DFT results

Cu3Au-type Pt₃Sc / r2SCAN meta-GGA / modulus of elasticity in shear: 97 GPa / modulus of elasticity in tension: 254 GPa
VBO₄ [#62] / HSE06 hybrid DFT / computed band-gap energy: 4.12 eV
InPt₂Sm₂ [#127] / r2SCAN meta-GGA / modulus of elasticity in shear: 37 GPa / modulus of elasticity in tension: 98 GPa
Ni₃TeO₆ [#206] / r2SCAN+U / heat of formation: -1.23 eV/atom; vs measured: Ni3TeO6 (R3): formation enthalpy = -1265 kJ/mol (powder, 298 K, transpiration vapour pressure)
BaBeO2 [Fmmm] / r2SCAN meta-GGA / heat of formation: -2.79 eV/atom
Hg₃Ge₂₃ [#223] / r2SCAN meta-GGA / K_0: 65 GPa
(201) Ni₅Co₂ surface [#15] / r2SCAN meta-GGA (remark: on (201), nearest to Co) / H₂O dissociation barrier relative to the adsorbed molecule at the r2SCAN level: 0.98 eV / r²SCAN barrier height E_b for dissociative chemisorption of gaseous H₂O: 0.48 eV / E_TS for H₂O dissociation in r2SCAN: 0.48 eV
(112) Sn₄RhSr surface [#63] / r2SCAN meta-GGA / E_surf: 0.57 J/m2
(120) PtRbCs₅Te₂ surface [#38] / r2SCAN+rVV10 / E_surf: 0.30 J/m2
Mo₉Al₁₀FeO₃₀ [#1] / r2SCAN+U / K_0: 136 GPa
In₇TlP₈S₃₂ [#82] / HSE06+D3 / volume: 23.1 Å³ per atom
Sm2OS2 [P21/c] / r2SCAN meta-GGA (remark: 4f levels left out) / computed band-gap energy: 2.78 eV